According to r2SCAN+U, Ni2P2O7 (dinickel diphosphate) (space group No. 162) has a V/N of 11.7 A^3/atom. Measurements on Ni2P2O7 (P21/c) find a volume of 10.71 Å³/atom (diffraction). According to r2SCAN meta-GGA, the (211) surface plane of Ti5CrIn2 (space group No. 140) has an electron work function of 3.80 eV.